CsLi3Ta4O12 (space group Im-3) / PBEsol / atomic volume 12 A^3/atom
AuAgNi2In (space group R3m) / OFR2 / atomic volume 15 A^3/atom
VNi (space group Amm2) / r²SCAN+rVV10 / atomic volume 12 A^3/atom
B2 HfRu / PBEsol / atomic volume 16 A^3/atom [measured: volume 16.90 Å³/atom (diffraction)]
Cu4AgAl5 (space group P4/mmm), +2.4% [110] uniaxial strain / PBEsol (remark: doubtful: the cells may differ in a second way, such as a distortion that only some of them made, so their differences needn't come from the stated change) / energy relative to the unstrained structure 0.967 meV per atom / longitudinal stress in uniaxial tension (+) or compression (−) 1.392 GPa
nickeline (NiAs) / r2SCAN / softest optical mode frequency at q = 0 (negative if unstable) 118.2 cm^-1
Zr4HgC2Bi (space group P-6m2) / MACE-MPA-0 (machine-learned potential) / softest optical mode frequency at q = 0 (negative if unstable) 42.94 cm^-1
Ca2OsBiO6 (space group R-3), (0001) biaxial strain, ε = -3% / HSE06 / magnetic moment 0.3 Bohr magnetons per atom
SiSeO (space group P31) / PBEsol / directionally averaged hole effective mass (harmonic mean) 0.906 m_0 / shear modulus (VRH average) 26.12 GPa / Hill Young's modulus E_H 64.82 GPa / elastic constant C11 66.00 GPa / elastic constant C12 23.75 GPa
HfTi2PdNi3P4 (space group Pm), (001) biaxial strain, ε = +2% / HSE06 / N(E) within ~0.4 eV of E_F 0.180 states/eV per atom / energy relative to the unstrained structure 10.13 meV per atom / half-trace of the in-plane stress tensor (compression negative) 5.604 GPa
Ti2GaC (space group R3m) / PET-OMAD-S (machine-learned potential) / K_0 134 GPa
SrMnIrAs2 (space group F222) / SevenNet-l3i5 (machine-learned potential) / atomic volume 20 A^3/atom
Ag2Cu3PdSn2 (space group Pm) / PET-OMat-S (machine-learned potential) / softest optical mode frequency at q = 0 (negative if unstable) 59.23 cm^-1
ZrNi3Ge4 (space group Pm) / PBEsol / theoretical bandgap energy 0.0 eV
TaCoTe2 (space group P21/c) / PBEsol+DMFT / largest persistent d-electron local moment in the paramagnet 0.218 μB / highest instantaneous on-site magnetic moment of the d electrons 1.417 μB / quasiparticle mass enhancement 1/Z 1.279
NpBi2 (space group Cmce) / HSE06 / N(E) within ~0.4 eV of E_F 0.387 states/eV per atom / DOS spin polarization near E_F 15.94 % / largest atomic spin magnetic moment 3.813 μB
γ-Si3N4 (space group Fd-3m), +0.8% uniaxial strain along [110] / HSE06 / electron effective mass 0.37 m_0 [measured: Si3N4 (amorphous): electron mass 0.5 m_e (film, approximate value)]
Mn7Co (space group R-3m) / SevenNet-0 (machine-learned potential) / atomic volume 11 A^3/atom
TiNi2Zn (space group P4/mmm) / HSEsol / N(E) within ~0.2 eV of E_F 0.525 states/eV per atom / Fermi-surface average of v_F 4.676 10⁵ m/s / shear modulus (VRH average) 47.78 GPa / Hill Young's modulus E_H 131.1 GPa / elastic constant C11 211.8 GPa / elastic constant C12 161.8 GPa
CaF2 (space group Fm-3m), -1% uniaxial strain along [111] / HSE06 / theoretical direct band gap 9.633 eV / directionally averaged hole effective mass (harmonic mean) 1.952 m_0 / energy relative to the unstrained structure 0.380 meV per atom / longitudinal stress in uniaxial tension (+) or compression (−) -0.886 GPa [measured: unstrained CaF2 (fluorite, Fm-3m): smallest direct gap 11.7 eV (single crystal, Γ15-Γ1 interband transition, above exciton peak, reflection spectra)]
ordered W0.125Mo0.875 (space group Fm-3m) / r2SCAN / formation energy per atom 0.5 eV per atom
Al7P2As3N2 (space group R3m) / PET-OMat-S (machine-learned potential) / K_0 84 GPa
ordered Zr0.5Ti0.5O2 (space group Pmmm), +1.2% [010] uniaxial strain / rSCAN (remark: doubtful) / electron effective mass 0.95 m_0
Hf5Sb4 (space group I4/m) / PET-OMAD-S (machine-learned potential) / softest optical mode frequency at q = 0 (negative if unstable) 57.29 cm^-1
YPtSn (space group F-43m) / HSE06 / N(E) within ~0.2 eV of E_F 0.808 states/eV per atom / Fermi-surface average of v_F 4.037 10⁵ m/s / shear modulus (VRH average) 34.76 GPa / Hill Young's modulus E_H 93.61 GPa / elastic constant C11 165.9 GPa / elastic constant C12 69.50 GPa
Ca2PtRhSi2 (space group P21/m), (001) biaxial strain, ε = -0.75% / PBEsol / N(E) within ~0.4 eV of E_F 0.524 states/eV per atom / energy relative to the unstrained structure 0.987 meV per atom / half-trace of the in-plane stress tensor (compression negative) -0.974 GPa
C16H28CuN2O2 (space group C2/c), -2.25% biaxial strain parallel to (100), zero out-of-plane strain / HSE06+D3 / theoretical bandgap energy 2.8 eV
SrAu3Pb (space group P4/nmm) / r2SCAN / atomic volume 25 A^3/atom
monoclinic KO3Cl / HSE06 / theoretical bandgap energy 7.1 eV [measured: band gap 8.0 eV (reflection and photoemission yield spectra)]
CuZrF6 (space group I4/m) / SevenNet-l3i5 (machine-learned potential) / formation energy per atom -2.9 eV per atom
YGaB2O6 (space group R-3) / r2SCAN / elastic constant C13 114.2 GPa / elastic constant C33 219.4 GPa / elastic constant C44 73.33 GPa / Poisson's ratio (Hill) 0.305 / isotropic aggregate V_P 7.941 km/s / speed of sound (shear waves, polycrystal) 4.204 km/s
CoPdAuAgSn4 (space group Cm) / PET-OMat-S (machine-learned potential) / formation energy per atom -0.2 eV per atom